Simulation summary

crystal, space group, system, method, remark, result, measured
Li2MgSi2O6, R-3, -, DFT (PBE), -, formation energy -2.38 eV/atom, -
bcc metallic lithium, -, -, PBEsol+SOC, -, density of states within about 0.2 eV of the Fermi level 0.484 states/eV per atom; mean Fermi velocity 8.337 10⁵ m/s; shear modulus (Hill average) 4.33 GPa; Young's modulus (Hill average) 11.73 GPa; elastic constant C11 14.66 GPa; elastic constant C12 13.02 GPa, "shear modulus = 4.24 GPa, Young's modulus = 11.7 GPa (bcc), C11 = 13.5 GPa (bcc, 298 K), C12 = 11.4 GPa (bcc, 298 K)"
ordered Ga0.5Al0.5P, P3m1, "ε_[11-20] = +0.75%, uniaxial", MS2, -, mean electron effective mass 0.38 m_e, -
NiAl2, P-3m1, under biaxial strain of +1.5% in the (0001) plane, MS2, doubtful, mean Fermi velocity 5.862 10⁵ m/s, -
Ga4TeSeS2, P3m1, -, HSE06@PBE, -, computed band gap 0.94 eV, -
Mg3ZnS4, Cmmm, at 6 GPa, DFT (PBE), -, volume 16.6 Å³/atom, -
Cd5MnS5Se, P3m1, under an applied pressure of 0.5 GPa, r2SCAN meta-GGA, -, volume 25.2 Å³/atom, -
galena (lead sulphide), -, under biaxial strain of -1.5% in the (001) plane, GW (G0W0 from PBE), -, computed smallest direct gap 0.709 eV, "unstrained PbS (rocksalt, Fm-3m): smallest direct gap = 0.41 eV (300 K, direct)"
Sn2Si4C5Ge, Pm, -, PET-OMAD-S (machine-learned potential), -, volume 13.2 Å³/atom, -
Li3BaGaTe4, P-43m, -, DFT (PBEsol), -, lowest optical phonon at the zone centre (negative if imaginary) 42.47 cm⁻¹, -
Hf2Zr5N7, C2/m, -, DFT (PBEsol), -, computed band gap 0.00 eV, -
In2AlPSb2, C2/m, under an applied pressure of 4 GPa, DFT (PBE), -, longest distance from In to its first shell of neighbours 3.095 Å; change in volume -9.809 %, -
zinc-blende GeC, F-43m, -, PET-OMAD-S+D3(BJ) (machine-learned potential), without LO-TO splitting, highest zone-center phonon frequency 670 cm-1, -
TiTaAl2, P3m1, under biaxial strain of +1.2% in the (0001) plane, DFT (PBE), -, lattice constant a 2.976 Å; lattice constant c 27.33 Å; density 6.723 g/cm³; mean distance to the nearest neighbour 2.836 Å; shortest distance from Al to its first shell of neighbours 2.806 Å; longest distance from Al to its first shell of neighbours 2.976 Å, -
SrAu2Se4, I41/a, -, HSE06@PBE, -, computed smallest direct gap 0.954 eV, -
PtAs2, Pa-3, -, DFT (PBEsol), doubtful: the gap is so narrow that the bands may be inverted, mean electron effective mass 0.12 m_e, -
Bi3Te2Se, P3m1, -, PET-MAD-S 1.6+D3(BJ) (machine-learned potential), -, shear modulus (Hill average) 14.80 GPa; Young's modulus (Hill average) 38.33 GPa; elastic constant C11 61.62 GPa; elastic constant C12 22.02 GPa; elastic constant C13 23.72 GPa; elastic constant C33 32.25 GPa, -
TlInClBr, P4mm, -, DFT (PBE), doubtful: it includes the strain energy of another functional's geometry, formation energy -0.89 eV/atom, -
cubic perovskite yttrium monoaluminate, -, -, DFT (PBE), -, mean electronic relative permittivity 4.658, "YAlO3 (orthorhombic distorted perovskite (Pbnm), Pnma): electronic permittivity = 3.625 (single crystal, along b, 300 K, spectroscopic ellipsometry)"
KFeZn3F9, P-6c2, -, r2SCAN meta-GGA, -, largest spin moment on one atom 3.710 μB, -
rutile VO2, P42/mnm, no spin, DFT (PBEsol), -, volume 9.6 Å³/atom, VO2 (P42/mnm): volume = 9.77 Å³/atom (diffraction)
In2Al2AsSb3, Pmm2, -, PET-OMAD-S (machine-learned potential), -, bulk modulus 49 GPa, -
TiGeSi, C2/c, -, r2SCAN meta-GGA, doubtful: it includes the strain energy of another functional's geometry, formation energy -0.44 eV/atom, -
HgZnSn2O6, R3, -, HSE06@PBE, -, computed smallest direct gap 2.070 eV, -